First-principles data

- Ti4C3O in Cmmm, #65: vdW-DF volume 10.5 Å³/atom
- SrNiAu2 in R3m: DFT-PBEsol volume 21.8 Å³/atom
- MgCu2Cd in Fm-3m, #225: PET-OMAD-S (machine-learned potential) volume 15.1 Å³/atom
- In4NAs3 in P3m1, #156: DFT (LDA) volume 24.1 Å³/atom
- Cs2RbPF6 in Fm-3m, #225: SOGGA volume 19.8 Å³/atom
- InGa2As2P in Cm, #8: DFT-r2SCAN volume 23.8 Å³/atom
- PbGe7 in P-4m2: DFT (LDA) volume 23.6 Å³/atom
- Hf2ZrAg in P4/mmm, #123: DFT-HSE06 volume 21.4 Å³/atom
- BeCd2ZnTe4 in R3m: PBE0+SOC volume 30.3 Å³/atom
- YLiSSe in Cmm2, #35: r2SCAN+SOC volume 22.6 Å³/atom
- TiWPtAl3 in Amm2, -3% uniaxial strain along [010]: r2SCAN+SOC volume 14.9 Å³/atom
- Ta4ZrNbC2N4 in Cm, #8: HISS volume 11.8 Å³/atom
- Fe3Zn in R-3m, #166: r2SCAN+rVV10 volume 11.9 Å³/atom
- CsPbCl3 in R-3c, #167: DFT-r2SCAN volume 35.7 Å³/atom; vs measured: CsPbCl3 (Pm-3m): volume 35.22 Å³/atom (diffraction)
- SrAu2As2 in I4/mmm, #139: DFT-PBEsol volume 21.5 Å³/atom
- TaRuIrCo in Pmmm, #47: PET-OMat-S (machine-learned potential) volume 14.0 Å³/atom
- Rb5NaO2Te in P4/mmm, #123: TM volume 35.3 Å³/atom
- MgZnO2 in P4/mmm, #123, under uniaxial strain of -3% in the [110] direction: optB88-vdW volume 9.7 Å³/atom
- Zn2CdHgS3Se in Amm2, #38: Stillinger-Weber (force field) volume 23.1 Å³/atom
- Zr3GeO8 in Pmmm, #47: BEEF-vdW volume 12.4 Å³/atom; vs measured: Zr3GeO8 (I-42m): volume 10.91 Å³/atom (diffraction)
- Ni2AuSn in I4/mmm: DFT-PBEsol volume 14.2 Å³/atom
- Fr4ZnP2 in R-3m, #166: PET-MAD-S 1.6 (machine-learned potential) volume 43.9 Å³/atom
- V2SiMoC4 in P3m1, #156: SCAN volume 11.4 Å³/atom
- PtTe2 in Fd-3m, #227: AM05 volume 28.8 Å³/atom; vs measured: PtTe2 (P-3m1): volume 24.43 Å³/atom (diffraction)
- YZr2Au in P4mm, #99: HISS+SOC volume 23.9 Å³/atom
- CsBrF2 in Pnnm, #58, external pressure of 8 GPa: PBEsol+D3 volume 18.9 Å³/atom
- CdSbP in C2, #5: DFT (LDA) volume 25.3 Å³/atom
- TiGeO4 in Cmmm, #65, external pressure of 10 GPa: DFT (LDA) volume 9.4 Å³/atom
- Fe6AlGaSi4 in I4/mmm: HISS volume 10.2 Å³/atom
- YbIn2Sb2 in P-3m1, #164: DFT-HSE06 volume 31.6 Å³/atom
- LuZrTi2P2 in I4mm: MACE-MPA-0 (machine-learned potential) volume 17.2 Å³/atom
- SnSi2 in I41/amd: DFT-r2SCAN volume 24.6 Å³/atom